DFT results

Compound & Space group & Functional & Remark & Result & experimental value \\
\hline
α-Al & - & r2SCAN+rVV10 & - & elastic constant C33 146 GPa; elastic constant C44 48.5 GPa; elastic constant C66 48.5 GPa & C44 = 28 GPa (single crystal, 300 K) \\
Cl1 O8 Pb2 Se2 V1 & P2$_{1}$ & MS2 & - & volume 15.8 Å³/atom & volume = 15.75 Å³/atom (293 K, diffraction) \\
rhombohedral CrBr$_{3}$ & - & SCAN & - & formation energy -1.09 eV/atom & formation enthalpy = -433 kJ/mol (298 K) \\
B3 AlP & - & B3LYP & of the electrons alone, at long wavelengths & refractive index 2.66; birefringence 0.000 & refractive index = 3 (zincblende, 298 K) \\
B4 Li2 O7 & I4$_{1}$cd & HSEsol & - & computed least direct gap 7.68 eV & optical gap = 7.3 eV (absorption edge) \\
wurtzite MgTe & P63mc & optB88-vdW & - & lattice constant a 4.594 Å; lattice constant c 7.467 Å & a = 4.54, c = 7.395 Å \\
α-LiZnPO$_{4}$ & - & B3LYP & of the electrons alone, at long wavelengths & refractive index 1.57; birefringence 0.00933 & - \\
B1 Re3 & Cmcm & rev-vdW-DF2 & - & volume 12.4 Å³/atom & volume = 12.21 Å³/atom (diffraction) \\
1T-TiSe$_{2}$ & P$\bar{3}$m1 & AM05 & - & formation energy -1.12 eV/atom & - \\
As2 Li1 Sn2 & R$\bar{3}$m & PBE+D3 & - & lattice constant a 3.989 Å; lattice constant c 24.528 Å & - \\
A15 Nb$_{3}$Au & - & r2SCAN+rVV10 & - & spin moment of Nb 0.12 μB & - \\
Ru3 Sn7 & Im$\bar{3}$m & r2SCAN+rVV10 & - & cohesive energy 4.64 eV per atom & - \\
Te3 Tl2 & Cc & SCAN & - & formation energy -0.17 eV/atom & Te3 Tl2 (C2/c): formation enthalpy = -90.2 kJ/mol (at 298 K, by electromotive force measurements) \\
MoPt2-type VPt$_{2}$ & - & r2SCAN+rVV10 & - & formation energy -0.61 eV/atom & formation enthalpy = -111.6 kJ/mol (direct synthesis calorimetry at 1473 K) \\
Pd3 Si1 & Pnma & r2SCAN meta-GGA & - & formation energy -0.60 eV/atom & formation enthalpy = -253 kJ/mol (298 K) \\
rutile FeF2 & P42/mnm & optB88-vdW & - & spin moment of Fe 3.30 μB & ordered moment = 4.05 μB (for Fe, at a low temperature) \\
Ge1 S3 Sn1 & P2$_{1}$/c & GGA-PBEsol & - & volume 23.9 Å³/atom & volume = 24.47 Å³/atom (diffraction) \\
infinite-layer LaNiO$_{2}$ & - & PBEsol, at 300 K with vibrations, on the crystal relaxed again in that & - & volume 12.9 Å³/atom & - \\
Cs1 Cu1 S6 & P$\bar{1}$ & AM05 & it relaxed far from the starting structure & lattice constant a 7.433 Å; lattice constant b 14.975 Å; lattice constant c 11.235 Å; cell angle α 79.28 degrees; cell angle β 83.44 degrees; cell angle γ 80.50 degrees & - \\
Al1 C3 Ta4 & P6$_{3}$/mmc & B3LYP & - & lattice constant a 3.153 Å; lattice constant c 24.219 Å & a = 3.09, c = 23.71 Å (β, 413 MAX phase) \\
Cl3 Hg1 Tl1 & Pnma & HSEsol & - & computed band gap 3.75 eV & band gap = 2.74 eV (single crystal, 292 K, optical absorption edge) \\
spinel CdCr$_{2}$Se$_{4}$ & - & optB86b-vdW & - & elastic constant C33 91.4 GPa; elastic constant C44 32.5 GPa; elastic constant C66 32.5 GPa & - \\
hemimorphite (Zn$_{4}$Si$_{2}$O$_{7}$(OH)$_{2}$·H$_{2}$O) & - & HSEsol & - & volume 11.3 Å³/atom & volume = 11.46 Å³/atom (70 K, diffraction) \\
1T-CrTe2 & P-3m1 & r2SCAN+rVV10 & - & volume 26.0 Å³/atom & - \\
B1 NaF & - & HSE06 hybrid DFT & - & lattice constant a 4.637 Å & a = 4.62 Å (cubic) \\
NiAs-type PtPb & - & HSE06 hybrid DFT & - & lattice constant a 4.303 Å; lattice constant c 5.499 Å & a = 4.26, c = 5.47 Å (powder X-ray diffraction) \\
anatase TiO$_{2}$ & - & BLYP & - & lattice constant a 3.819 Å; lattice constant c 9.840 Å & a = 3.793, c = 9.512 Å (anatase) \\
S3 Zr1 & P2$_{1}$/m & HSE06+D3 & the highest polar mode's & TO phonon at Γ 553 cm⁻¹ & - \\
half-Heusler ZrNiSn & - & DFT-LDA & - & isotropic shear modulus 83.8 GPa; isotropic Young's modulus 211 GPa; isotropic Poisson's ratio 0.257; elastic constant C11 276 GPa; elastic constant C12 79.2 GPa; elastic constant C13 79.2 GPa & shear modulus = 75.1 GPa (half-Heusler, isotropic polycrystal, printed as c44, RUS), Young's modulus = 187.7 GPa (half-Heusler, polycrystal, hot-pressed, RUS), Poisson's ratio = 0.262 (half-Heusler, polycrystal, RUS) \\
LiN3 & C2/m & rVV10, Reuss's bound, as under hydrostatic pressure & - & bulk modulus 37 GPa & bulk modulus = 19.1 GPa (equation of state) \\
marcasite FeTe2 & Pnnm & r2SCAN+D4 & - & magnetic moment 0.00 μB/atom & - \\
Pt & Fm-3m & vdW-DF3-opt2 & - & volume 15.4 Å³/atom & volume = 15.09 Å³/atom (diffraction) \\